r²SCAN gives W2IrPt5 in Amm2, No. 38 a density of 20.95 g/cm³, a mean NN distance of 2.699 Å, an a-axis length of 4.599 Å, a lattice constant b of 5.503 Å, a lattice constant c of 9.616 Å and an average nearest-neighbor distance around W (CN = 12) of 2.769 Å. In the lab, Nb4C3 (R-3m) shows a = 3.14, c = 30.1 Å (laitakarite type). r²SCAN gives ζ-Nb4C3 a density of 7.742 g/cm³, a mean NN distance of 2.203 Å, an a-axis length of 3.152 Å and an average nearest-neighbor distance around Nb (CN = 3) of 2.205 Å. HSE06 predicts that LaBrClI in P-1, No. 2 (superlattice, 2/2 stacking) has a density of 4.880 g/cm³, a mean NN distance of 3.061 Å, an a-axis length of 7.741 Å, a lattice constant b of 8.215 Å, a lattice constant c of 9.054 Å and an average nearest-neighbor distance around Br (CN = 3) of 3.110 Å. r²SCAN gives SrNiPdGaSi in Pma2, No. 28 (superlattice, 2/2 stacking) a density of 6.489 g/cm³, a mean NN distance of 2.566 Å, an a-axis length of 5.976 Å, a lattice constant b of 9.940 Å, a lattice constant c of 6.040 Å and an average nearest-neighbor distance around Pd (CN = 4) of 2.542 Å. r²SCAN predicts that Nb6InSn in P-4m2, No. 115 (superlattice, 2/2 stacking) has a density of 8.803 g/cm³, a mean NN distance of 2.721 Å, an a-axis length of 5.307 Å, a lattice constant c of 10.60 Å, an average nearest-neighbor distance around Sn (CN = 12) of 2.965 Å and an average nearest-neighbor distance around In (CN = 12) of 2.965 Å. r²SCAN gives Ba4Sb2Sn2AsP in Pm, No. 6 (superlattice, 1/1 stacking) a density of 4.873 g/cm³, a mean NN distance of 2.896 Å, a lattice constant b of 4.649 Å, a ∠(a, c) of the conventional cell of 109.4 °, an average P nearest-neighbor distance of 2.565 Å and an average As nearest-neighbor distance of 2.667 Å. r²SCAN predicts that K2Ga2O2TeS in Pmm2, No. 25 (superlattice, 3/3 stacking) has a density of 3.691 g/cm³, a mean NN distance of 2.235 Å, an a-axis length of 3.351 Å, a lattice constant b of 3.991 Å, a lattice constant c of 41.32 Å and an average nearest-neighbor distance around Te (CN = 2) of 2.645 Å. Measurements on GeO2 (P42/mnm) find a density of 6.28 g/cm³ (tetragonal, single crystal) and a = 4.396 Å (298 K, X-ray powder diffraction). HSE06 predicts that rutile GeO2 in P42/mnm, No. 136 has a density of 6.247 g/cm³, a mean NN distance of 1.873 Å, an a-axis length of 4.407 Å, a lattice constant c of 2.864 Å and an average nearest-neighbor distance around Ge (CN = 6) of 1.885 Å. As measured, TiZn3 (Pm-3m) has a = 3.94 Å (cubic). r²SCAN predicts that Cu3Au-type TiZn3 has a density of 6.931 g/cm³, a mean NN distance of 2.744 Å, an a-axis length of 3.881 Å and an average nearest-neighbor distance around Zn (CN = 12) of 2.744 Å. PBEsol predicts that CaBrCl in Cmmm, No. 65 (superlattice, 1/1 stacking) has a density of 2.853 g/cm³, a mean NN distance of 2.768 Å, an a-axis length of 8.903 Å, a lattice constant b of 9.619 Å, a lattice constant c of 4.225 Å and an average nearest-neighbor distance around Br (CN = 3) of 2.867 Å. r²SCAN gives NaAgCu2Zr2S6 in C2/m, No. 12 (superlattice, 2/2 stacking) a density of 4.608 g/cm³, a mean NN distance of 2.429 Å, an a-axis length of 12.62 Å, a lattice constant b of 3.687 Å, a lattice constant c of 19.60 Å and a ∠(a, c) of the conventional cell of 90.20 °. PBEsol gives MnFe in Pm-3m, No. 221 a density of 8.636 g/cm³, a mean NN distance of 2.401 Å, an a-axis length of 2.772 Å and an average nearest-neighbor distance around Mn (CN = 8) of 2.401 Å. HSE06 gives Ag2InGaO4 in P2/m, No. 10 (superlattice, 1/1 stacking) a density of 7.182 g/cm³, a mean NN distance of 2.049 Å, an a-axis length of 5.468 Å, a lattice constant b of 3.148 Å, a lattice constant c of 6.510 Å and a ∠(a, c) of the conventional cell of 106.7 °. r²SCAN predicts that Ti2Ni2SiGe in Pmc21, No. 26 (superlattice, 4/4 stacking) has a density of 6.515 g/cm³, a mean NN distance of 2.408 Å, an a-axis length of 3.681 Å, a lattice constant b of 14.07 Å, a lattice constant c of 6.178 Å and an average nearest-neighbor distance around Si (CN = 9) of 2.478 Å. r²SCAN predicts that CoSiGe in P4/mbm, No. 127 (superlattice, 1/1 stacking) has a density of 6.928 g/cm³, a mean NN distance of 2.424 Å, an a-axis length of 5.570 Å, a lattice constant c of 4.933 Å, an average nearest-neighbor distance around Ge (CN = 15) of 2.799 Å and an average nearest-neighbor distance around Si (CN = 15) of 2.793 Å. r²SCAN gives NbVRu3Ge2 in R3m (1 + 1 superlattice) a density of 9.292 g/cm³, a mean NN distance of 2.548 Å, an a-axis length of 4.214 Å and a lattice constant c of 20.65 Å.